Calculated properties

When rhombohedral ordered Hg<sub>0.5</sub>Cd<sub>0.5</sub>Te [R3m, no. 160] is calculated with PBE, the ρ is 6.500 g/cm3, the mean distance to the closest neighbouring atom is 2.864 angstrom, the unit-cell parameter a is 4.685 angstrom, the length of lattice vector c is 22.91 angstrom and the mean bond length between the Hg site and its 4 nearest neighbours is 2.874 angstrom. When orthorhombic IrRu<sub>2</sub>MoO<sub>8</sub> [Cmm2, no. 35] is calculated with LDA, the ρ is 8.224 g/cm3, the mean distance to the closest neighbouring atom is 1.932 angstrom, the unit-cell parameter a is 6.398 angstrom, the lattice parameter b is 6.524 angstrom, the length of lattice vector c is 5.982 angstrom and the mean bond length between the Mo site and its 6 nearest neighbours is 1.948 angstrom. We ran PBE on trigonal PtCoMn [P3m1, no. 156] and found that its ρ is 12.65 g/cm3, its mean distance to the closest neighbouring atom is 2.528 angstrom, its unit-cell parameter a is 4.182 angstrom, its length of lattice vector c is 2.678 angstrom and its mean bond length between the Pt site and its 14 nearest neighbours is 2.759 angstrom. We ran PBEsol on tetragonal PtCoSi<sub>4</sub> [I4<sub>1</sub>/amd, no. 141] and found that its ρ is 7.200 g/cm3, its mean distance to the closest neighbouring atom is 2.343 angstrom, its unit-cell parameter a is 5.620 angstrom, its length of lattice vector c is 10.70 angstrom and its mean bond length between the Pt site and its 8 nearest neighbours is 2.480 angstrom. When Fe7PtMnNi5 [P4mm] is calculated with PBEsol (remark: doubtful), the ρ is 9.934 g/cm3, the mean distance to the closest neighbouring atom is 2.478 angstrom, the unit-cell parameter a is 2.519 angstrom, the length of lattice vector c is 24.61 angstrom and the mean bond length between the Pt site and its 12 nearest neighbours is 2.610 angstrom. We ran rev-vdW-DF2 on pyrochroite H<sub>2</sub>MnO<sub>2</sub> [P-3m1, no. 164] (remark: not the ground state) and found that its ρ is 3.343 g/cm3, its mean distance to the closest neighbouring atom is 1.223 angstrom, its unit-cell parameter a is 3.324 angstrom, its length of lattice vector c is 4.617 angstrom and its mean bond length between the Mn site and its 6 nearest neighbours is 2.198 angstrom. Measurements on H2MnO2 (P-3m1) find a density of 3.25 g/cm³ (pyrochroite) and a = 3.322 Å (brucite type). We ran PBE on Sc2CoFeO6 [R3] and found that its ρ is 4.919 g/cm3, its mean distance to the closest neighbouring atom is 1.961 angstrom, its unit-cell parameter a is 5.105 angstrom, its length of lattice vector c is 13.49 angstrom and its mean bond length between the Co site and its 6 nearest neighbours is 1.974 angstrom. When trigonal NbLiS<sub>2</sub> [P3m1, no. 156] is calculated with PBEsol, the ρ is 4.303 g/cm3, the mean distance to the closest neighbouring atom is 2.479 angstrom, the unit-cell parameter a is 3.307 angstrom and the length of lattice vector c is 26.72 angstrom. When monoclinic Zr<sub>2</sub>CoRuSi<sub>8</sub> [P2/m, no. 10] (external pressure of 2.5 GPa) is calculated with PBE, the ρ is 4.921 g/cm3, the mean distance to the closest neighbouring atom is 2.418 angstrom and the mean bond length between the Zr site and its 8 nearest neighbours is 2.792 angstrom. When cubic thallium fluoride [Pm-3m, no. 221] is calculated with PBEsol, the ρ is 10.12 g/cm3, the mean distance to the closest neighbouring atom is 2.877 angstrom, the unit-cell parameter a is 3.322 angstrom and the mean bond length between the F site and its 8 nearest neighbours is 2.877 angstrom. In the lab, TlF (Pbcm) shows a density of 8.23 g/cm³ (277 K). We ran PBEsol on monoclinic Ge<sub>5</sub>C<sub>7</sub> [Cm, no. 8] and found that its ρ is 5.563 g/cm3, its mean distance to the closest neighbouring atom is 1.747 angstrom, its unit-cell parameter a is 18.77 angstrom, its lattice parameter b is 2.855 angstrom, its length of lattice vector c is 5.073 angstrom and its cell angle beta (conventional cell) is 100.9 degrees. When orthorhombic IrO8RuTa2 [Cmmm, No. 65] is calculated with PBE, the ρ is 9.400 g/cm3, the mean distance to the closest neighbouring atom is 2.015 angstrom, the unit-cell parameter a is 6.579 angstrom, the lattice parameter b is 6.671 angstrom, the length of lattice vector c is 6.305 angstrom and the mean bond length between the Ta site and its 6 nearest neighbours is 2.020 angstrom. We ran PBEsol on monoclinic Cd<sub>6</sub>TeS<sub>2</sub>Se<sub>3</sub> [C2, no. 5] and found that its ρ is 5.468 g/cm3, its mean distance to the closest neighbouring atom is 2.580 angstrom, its unit-cell parameter a is 13.57 angstrom, its lattice parameter b is 6.065 angstrom, its length of lattice vector c is 8.584 angstrom and its cell angle beta (conventional cell) is 108.4 degrees. When PbSnBi2 [R3m] is calculated with PBE+D3(BJ), the ρ is 7.202 g/cm3, the mean distance to the closest neighbouring atom is 2.958 angstrom, the unit-cell parameter a is 4.569 angstrom, the length of lattice vector c is 28.46 angstrom and the average Bi-site bond length (first coordination sphere) is 2.991 angstrom. When PbSe [Pm-3m] is calculated with rev-vdW-DF2, the ρ is 8.964 g/cm3, the mean distance to the closest neighbouring atom is 3.253 angstrom, the unit-cell parameter a is 3.756 angstrom and the shortest distance between lead and a neighbouring atom is 3.253 angstrom. Experiment gives PbSe (NaCl type, Fm-3m) a density of 8.273 g/cm³ (X-ray density from lattice constant). We ran PBEsol on In2AlAs3 [P-3m1] and found that its ρ is 6.307 g/cm3, its mean distance to the closest neighbouring atom is 2.726 angstrom, its unit-cell parameter a is 3.915 angstrom, its length of lattice vector c is 9.548 angstrom and its mean bond length between the As site and its 6 nearest neighbours is 2.767 angstrom. We ran PBEsol on Sc4GeO8 [C2/m] and found that its ρ is 4.088 g/cm3, its mean distance to the closest neighbouring atom is 1.969 angstrom, its unit-cell parameter a is 12.16 angstrom, its lattice parameter b is 3.091 angstrom, its length of lattice vector c is 9.891 angstrom and its cell angle beta (conventional cell) is 123.8 degrees. When MgCoO2 [P3m1] is calculated with PBEsol (remark: not the ground state), the ρ is 4.164 g/cm3, the mean distance to the closest neighbouring atom is 1.947 angstrom, the unit-cell parameter a is 3.238 angstrom, the length of lattice vector c is 20.25 angstrom and the mean bond length between the Co site and its 4 nearest neighbours is 1.954 angstrom. When tetragonal PtMnCu<sub>2</sub>S<sub>4</sub> [I-42m, no. 121] is calculated with PBEsol, the ρ is 6.083 g/cm3, the mean distance to the closest neighbouring atom is 2.192 angstrom, the unit-cell parameter a is 5.238 angstrom, the length of lattice vector c is 10.06 angstrom and the mean bond length between the Pt site and its 4 nearest neighbours is 2.322 angstrom. When monoclinic Ta<sub>2</sub>ScYO<sub>8</sub> [Cm, no. 8] is calculated with PBEsol, the ρ is 6.689 g/cm3, the mean distance to the closest neighbouring atom is 1.966 angstrom, the unit-cell parameter a is 15.34 angstrom, the lattice parameter b is 3.797 angstrom, the length of lattice vector c is 5.322 angstrom and the cell angle beta (conventional cell) is 92.23 degrees. We ran r2SCAN on trigonal Mg<sub>2</sub>CaAs<sub>2</sub> [P-3m1, no. 164] and found that its ρ is 3.401 g/cm3, its mean distance to the closest neighbouring atom is 2.728 angstrom, its unit-cell parameter a is 4.345 angstrom, its length of lattice vector c is 7.122 angstrom and its mean bond length between the As site and its 7 nearest neighbours is 2.841 angstrom. Experiment gives it a density of 3.4 g/cm³ (Al2CaSi2 type, X-ray density) and a = 4.34, c = 7.13 Å (CaAl2Si2 type, trigonal, literature diffraction). When trigonal Al<sub>3</sub>P<sub>2</sub>As [P3m1, no. 156] is calculated with LDA, the ρ is 2.884 g/cm3, the mean distance to the closest neighbouring atom is 2.370 angstrom, the unit-cell parameter a is 3.896 angstrom, the length of lattice vector c is 9.545 angstrom and the mean bond length between the Al site and its 4 nearest neighbours is 2.386 angstrom. We ran PBEsol on orthorhombic SnTiBa<sub>2</sub>O<sub>6</sub> [Pmm2, no. 25] and found that its ρ is 6.647 g/cm3, its mean distance to the closest neighbouring atom is 2.134 angstrom, its unit-cell parameter a is 4.054 angstrom, its lattice parameter b is 8.068 angstrom, its length of lattice vector c is 4.103 angstrom and its mean bond length between the Ba site and its 8 nearest neighbours is 2.852 angstrom. We ran PBE on rhombohedral NiLiP<sub>3</sub>O<sub>9</sub> [R3, no. 146] and found that its ρ is 2.423 g/cm3, its mean distance to the closest neighbouring atom is 1.596 angstrom, its unit-cell parameter a is 10.10 angstrom, its length of lattice vector c is 7.048 angstrom and its mean bond length between the Li site and its 9 nearest neighbours is 2.837 angstrom.